Task: estimate the vdW-DF2 result for Ga5AlP5As (Cm) (under biaxial strain of -0.5% in the (001) plane).
Answer: calculated band gap 0.84 eV

Task: estimate the GGA-PBE result for CsSnI2Br (P4/mmm) (under biaxial strain of +1.6% in the (001) plane).
Answer: mean biaxial stress (tension positive) 0.592 GPa

Q: What does PET-MAD-S 1.6 (machine-learned potential) give for TiNbCN (P4/mmm)?
A: The average volume per atom is 10.5 Å³ per atom.

Q: What does rev-vdW-DF2 give for Mn2AsCl (P4mm) (under biaxial strain of -1.2% in the (001) plane)?
A: The ε⊥ (normal to the (001) plane) is 1.531 %.

Task: estimate the GGA-PBEsol result for CuAl3 (C2/m).
Answer: average volume per atom 14.7 Å³ per atom

Task: estimate the PET-OMat-S (machine-learned potential) result for LiScS2 (R-3m).
Answer: enthalpy of formation -1.78 eV atom⁻¹

Q: What does GFN1-xTB (tight binding) give for B2NP (Cmm2) (at 4 GPa)?
A: The average volume per atom is 11.3 Å³ per atom.

Task: estimate the GGA-PBEsol result for double perovskite Cs2NaYCl6.
Answer: average volume per atom 30.3 Å³ per atom
Measurements on it find a volume of 30.97 Å³/atom (diffraction).

Q: What does PBE+U give for Gd3Rh5B2 (P4/mbm)?
A: The lattice parameter a is 9.930 Å and the unit-cell parameter c is 3.285 Å.

Task: estimate the LDA result for Ba3Zr2TiO9 (P4/mmm) (+1% strain applied along the [110] axis).
Answer: calculated minimum direct band gap 1.970 eV

Q: What does HSE06@PBE give for In4GaAlN6 (Cm)?
A: The calculated minimum direct band gap is 1.357 eV.

Task: estimate the GGA-PBE result for SnSi5C6 (C2) (at 20 gigapascals).
Answer: electron band mass 0.29 m_e

Q: What does GGA-PBE give for Lu2Ru3Si5 (Ibam)?
A: The enthalpy of formation is -0.81 eV atom⁻¹.

Task: estimate the revPBE result for Ta2NbP3 (P-6) (remark: without LO-TO splitting).
Answer: ω_max(Γ) 408 cm^-1

Task: estimate the GGA-PBEsol result for Pb2TiSnO6 (P4/mmm).
Answer: average volume per atom 12.8 Å³ per atom

Q: What does r2SCAN+rVV10 give for Sc2SeTe2 (R-3m) (remark: doubtful: it includes the strain energy of another functional's geometry)?
A: The enthalpy of formation is -1.54 eV atom⁻¹.

Task: estimate the GGA-PBE result for rock-salt TaC (Fm-3m) (at 7.5 GPa).
Answer: lattice parameter a 4.442 Å, mass density 14.62 g/cm3, mean nearest-neighbor separation 2.221 Å, minimum distance from C to its nearest neighbors 2.221 Å, longest C bond length in the first coordination shell 2.221 Å and ΔV/V -2.191 %
In experiments on TaC (Fm-3m) at ambient pressure, a = 4.455 Å. In experiments on TaC (NaCl type, Fm-3m) at ambient pressure, the density is 14.5 g/cm³ (X-ray density).

Task: estimate the GGA-PBEsol result for GdO (R3m).
Answer: magnetization M 0.00 μB per atom

Q: What does GGA-PBEsol give for BaAl2ZrO6 (P4/mmm)?
A: The hole effective mass (harmonic mean over directions) is 1.871 m_e.

Task: estimate the GGA-PBEsol result for SrFBr (P4/nmm) (same cell size and shape as SrFCl) (remark: without LO-TO splitting).
Answer: ω_max(Γ) 319 cm^-1

Q: What does MACE-MPA-0 (machine-learned potential) give for PdAg7 (Pmm2) (remark: without LO-TO splitting)?
A: The ω_max(Γ) is 154 cm^-1.

Q: What does GGA-PBE give for CaMgF4 (Cmc21) (remark: doubtful)?
A: The hole effective mass (harmonic mean over directions) is 8.176 m_e.

Q: What does GGA-PBE give for Mg4SeTe3 (P3m1)?
A: The minimum optical phonon frequency ω_min at the Γ point (imaginary modes negative) is 31.50 cm^-1, the average electronic part of the relative permittivity is 5.335 and the long-wavelength index of refraction (isotropic average) is 2.310.

Task: estimate the r2SCAN+rVV10 result for Pb2BiTaO6 (Pmm2) (remark: doubtful: it includes the strain energy of another functional's geometry).
Answer: enthalpy of formation -1.89 eV atom⁻¹